Computed values

## γ′-tetracobalt nitride, -2% uniaxial deformation along [111]
WC results
DOS near E$_{F}$ (about ±0.2 eV): 1.351 states/eV per atom
spin polarization around the Fermi energy: -79.07 %
max. atomic spin moment m$_{s}$: 1.909 Bohr magnetons
measured: Co4N (Pm-3m): ordered moment = 1.48 μB (film, for Co, 300 K, XMCD)

## ordered LiSn$_{0.5}$Ge$_{0.5}$Se$_{1.5}$S$_{0.5}$ (space group Cm, monoclinic), +1.6% isotropic strain within the (100) plane
PBEsol results
minimum optical phonon frequency ω$_{min}$ at the Γ point (imaginary modes negative): 19.44 cm⁻¹
orientationally averaged electronic relative permittivity ε$_{r}$,∞: 9.482
zero-frequency electronic refractive index (directional average): 3.079

## CaAuSi (space group P4/nmm, tetragonal)
r2SCAN results
ρ × λ parallel to the c axis: 32.33 10⁻¹⁶ Ω m²

## Co$_{3}$IrGe$_{4}$ (space group Pm, monoclinic)
LDA results
remark: doubtful: it includes the strain energy of another functional's geometry
excess enthalpy over a mechanical mixture of Pnma CoGe and Pnma IrGe: 2.078 meV per atom

## Cd3MgSe3Te (space group P3m1)
WC results
theoretical band gap E$_{g}$: 0.55 eV

## ordered Mg$_{0.25}$Hg$_{0.75}$S$_{0.5}$Te$_{0.5}$ (space group R3m, rhombohedral), +2% isotropic strain within the (0001) plane
r2SCAN results
cell volume per atom: 30.9 Å^3/atom

## AlB2-type vanadium diboride (space group P6/mmm, hexagonal), -1.5% uniaxial deformation along [0001]
N12 results
cell volume per atom: 7.6 Å^3/atom
measured: unstrained VB2 (P6/mmm): volume = 7.93 Å³/atom (295 K, diffraction)

## Ag4TeS7 (space group P1), +2.4% biaxial strain in the (001) plane
r2SCAN results
cell volume per atom: 23.3 Å^3/atom

## YZn3 (space group Pm-3m)
PET-OMAD-S (machine-learned potential) results
cell volume per atom: 18.6 Å^3/atom
measured: YZn3 (Pnma): volume = 18.62 Å³/atom (diffraction)

## CaNiSi$_{2}$ (space group P6$_{3}$/mmc, hexagonal)
r²SCAN+rVV10 results
cell volume per atom: 17.1 Å^3/atom

## In$_{6}$Te$_{3}$Se$_{2}$S (space group P1, triclinic)
rVV10 results
orientationally averaged effective hole mass (harmonic average): 0.239 mₑ
Voigt–Reuss–Hill shear modulus: 13.99 GPa
isotropic Young's modulus in the Voigt–Reuss–Hill (VRH) scheme: 35.44 GPa
highest Γ-point phonon frequency of the simulation cell: 230.1 cm⁻¹
excess enthalpy over a mechanical mixture of Cm In$_{2}$TeSe and Cm In$_{2}$TeS: -0.145 meV per atom
Poisson's ratio (Voigt–Reuss–Hill average): 0.267

## LaAg2In2 (space group Fmmm)
HSE06 results
theoretical band gap E$_{g}$: 0.00 eV

## TaMoAuPt (space group Pmmm, orthorhombic), fixed TaMoRhPt cell
PBEsol results
minimum optical phonon frequency ω$_{min}$ at the Γ point (imaginary modes negative): 108.0 cm⁻¹

## ordered HgSi$_{0.5}$Ge$_{0.5}$P$_{0.5}$As$_{1.5}$ (space group P1, triclinic)
PBEsol results
remark: without LO-TO splitting
highest Γ-point phonon frequency: 427 cm⁻¹

## KIrS2 (space group R3m)
PBEsol results
bulk modulus B: 77 GPa

## TiIrMgAl (space group F-43m)
PBEsol results
ΔH$_{f}$: -0.65 eV per atom

## ordered Mg$_{0.8}$Zn$_{0.2}$S$_{0.6}$Se$_{0.4}$ (space group R3m, rhombohedral), -0.5% isotropic strain within the (0001) plane
r2SCAN results
minimum optical phonon frequency ω$_{min}$ at the Γ point (imaginary modes negative): 37.04 cm⁻¹
orientationally averaged electronic relative permittivity ε$_{r}$,∞: 4.319
zero-frequency electronic refractive index (directional average): 2.078
signed birefringence (n$_{ε}$ − n$_{ω}$): -0.038

## InBiTa2O8 (space group P-1), -0.8% biaxial strain in the (001) plane
PBEsol results
theoretical lowest direct band-gap energy E$_{dir}$: 3.187 eV

## Be$_{4}$S$_{3}$O (space group P$\bar{4}$3m, cubic)
r²SCAN+rVV10 results
ΔH$_{f}$: -1.53 eV per atom

## HfSi$_{2}$GeO$_{8}$ (space group Cmmm, orthorhombic)
PBEsol results
ΔH$_{f}$: -2.56 eV per atom

## Pd2AuAgSn (space group P3m1)
r²SCAN-L results
DOS near E$_{F}$ (about ±0.2 eV): 0.438 states/eV per atom

## HfVB$_{4}$ (space group Pmmm, orthorhombic), m/n superlattice, m = 1, n = 1
v2-sregTM results
DOS near E$_{F}$ (about ±0.4 eV): 0.392 states/eV per atom

## 2H-tungsten(IV) selenide (space group P6$_{3}$/mmc, hexagonal), under an applied pressure of 3 GPa
GFN1-xTB (tight binding) results
cell volume per atom: 17.9 Å^3/atom
measured: WSe2 (P63/mmc) at ambient pressure: volume = 20.26 Å³/atom (diffraction)

## ordered HgS$_{0.6}$Te$_{0.4}$ (space group I$\bar{4}$m2, tetragonal)
r²SCANh results
theoretical band gap E$_{g}$: 0.00 eV

## RbAgTe (space group P4/nmm, tetragonal)
r2SCAN results
remark: without LO-TO splitting
highest Γ-point phonon frequency: 109 cm⁻¹

## silicon monophosphide (space group P6$_{3}$/mmc, hexagonal)
PET-MAD-S 1.6 (machine-learned potential) results
remark: doubtful: it includes the strain energy of another functional's geometry
ΔH$_{f}$: 0.15 eV per atom
measured: SiP (Cmc21): formation enthalpy = -0.321 eV/atom (298 K, relative to white phosphorus)

## Sn$_{3}$S$_{2}$Se$_{2}$Te$_{2}$ (space group P3m1, trigonal)
rVV10 results
cell volume per atom: 27.8 Å^3/atom

## KHgBiF$_{6}$ (space group P$\bar{6}$, hexagonal)
vdW-DF3-opt1 results
cell volume per atom: 14.0 Å^3/atom

## ordered Hg$_{0.4}$Zn$_{0.6}$Se$_{0.4}$Te$_{0.6}$ (space group R3m, rhombohedral), fixed Cd$_{2}$Zn$_{3}$Se$_{2}$Te$_{3}$ cell
HSE06 results
theoretical lowest direct band-gap energy E$_{dir}$: 0.284 eV

## zircon-type lutetium vanadate, +2.4% isotropic strain within the (001) plane
HSE06 results
out-of-plane strain normal to (001): -1.216 %

## IrPt (space group P4/mmm, tetragonal)
PBEsol results
bulk resistivity at room temperature: 8.0 μΩ-cm

## Sn (space group Fmmm)
HSE06 results
theoretical band gap E$_{g}$: 0.00 eV
measured: Sn (α (gray tin), Fd-3m): band gap = 0.0 eV (zero-gap)